At the DFT-PBEsol level, V3Se4 (C2/m) (spins alternating (010) planes) shows a mass density of 6.515 g cm⁻³ and a mean nearest-neighbor separation of 2.455 Å.

According to PET-OMat-S (machine-learned potential), rubidium trisulfide (Cmc2_1) (-1% biaxial strain in the (100) plane) has an atomic volume of 31.7 Å3/atom. Experimentally, unstrained Rb2S3 (Cmc21) has a volume of 30.28 Å³/atom (diffraction).

At the PBE+D3(BJ) level, AlB3N4 (Imm2) (at 2 GPa) shows a longest Al bond length in the first coordination shell of 1.692 Å and a volumetric strain of -5.490 %.

According to PET-OMat-S (machine-learned potential), LiCrSSe (Cm) has a bulk modulus K of 53 GPa.